Simulation summary

MnP-type PtGe [Pnma, no. 62] by PET-OMAD-S (machine-learned potential) -> formation energy from the elements -0.5 eV atom⁻¹; vs measured: formation enthalpy = -91 kJ/mol (by direct synthesis calorimetry)
titanium molybdenum nitride (TiMoN) [I4_1md, no. 109] by vdW-DF-C09 (remark: doubtful: it includes the strain energy of another functional's geometry) -> formation energy from the elements -1.1 eV atom⁻¹
B1 ZnO by MACE-MPA-0 (machine-learned potential) -> formation energy from the elements -1.4 eV atom⁻¹; vs measured: ZnO (zincite, P63mc): formation enthalpy = -348 kJ/mol (298 K)
zirconium platinum germanide (ZrPtGe2) [Pmn2_1, no. 31] by r2SCAN+SOC (remark: doubtful: it includes the strain energy of another functional's geometry) -> formation energy from the elements -0.6 eV atom⁻¹